First-principles data

According to DFT-LDA, V_Mg (q = 0) (4-fold site) in Mg2O8Sn3 [P6_3mc] (26 atoms per supercell) has a net spin moment of the cell of 2 μB and a largest spin moment on one atom of 0.361 μB.

At the DFT-LDA level, a two-dimensional (2D) nanosheet of S4SnV [P2/m] (1L) shows a work function of 6.05 eV.

At the PBE0@PBE level, wurtzite gallium(III) phosphide [P6_3mc] shows a computed band gap of 2.83 eV. As measured, GaP (wurtzite, P63mc) has a band gap of 2.13 eV (nanostructure, 4 K).

According to MACE-MPA-0+D3(BJ) (machine-learned potential), a two-dimensional (2D) nanosheet of As2Br2HfTi [Pm] (1L) has a cleavage energy of 0.53 J/m2.

According to HSE06@PBE, the (100) surface of HfZrO4 [Pmmn] (3.5 Å film) has an electron affinity of 1.66 eV.

At the DFT (PBEsol) level, V_Zn (q = 0) (14-fold site) in ScZn12 [C2/m] (26 atoms per supercell) shows a mean outward shift of the defect site's first shell of neighbours of -0.023 Å and a largest shift of a host atom of 0.081 Å.

According to r2SCAN meta-GGA, Pb_Nb in C3Nb2Ta [P-3m1] (1 in every 8 substituted) (remark: doubtful: it includes the strain energy of another functional's geometry) has a substitution energy of 7.82 eV.

At the rev-vdW-DF2 level, alpha-tin monoselenide shows a volume of 27.4 Å³/atom. As measured, SnSe (Fm-3m) has a volume of 27.27 Å³/atom (diffraction).

According to DFT (PBEsol), the (11-20) face of HfScSi [P6_3/mmc] (t_film = 4.7 Å) has a mean distance to the nearest neighbour of 2.828 Å, a distance between the film's outermost nuclei of 3.114 Å and a shortest distance between two atoms of 2.824 Å.

According to r2SCAN+rVV10, Si_C in CSnZr2 MAX phase (1 in every 8 substituted) has a density of states within about 0.4 eV of the Fermi level of 0.380 states/eV per atom.

According to r2SCAN meta-GGA, Mg2P2Sn [P-4m2] has a density of states within about 0.4 eV of the Fermi level of 0.379 states/eV per atom and a highest zone-centre vibration of the computed cell of 267.5 cm⁻¹.

At the DFT (PBE) level, Ge6NbTa2 [C222] shows a volume of 16.4 Å³/atom.

According to HSE06 hybrid DFT, Ge2BiSbTe5 [Cm] has a computed band gap of 0.27 eV.

According to r2SCAN meta-GGA, the (0 1 0) face of Ge5Si [Imm2] (H-terminated 6.0 Å slab) has an ionization potential of 4.81 eV.

According to DFT (PBEsol), F2NaTl [R-3m] has a formation energy of -2.15 eV/atom.

According to DFT (PBEsol), the (1 0 0) face of Cs2Se3 [Cmc2_1] (t_film = 8.1 Å) has an ionization potential of 4.35 eV.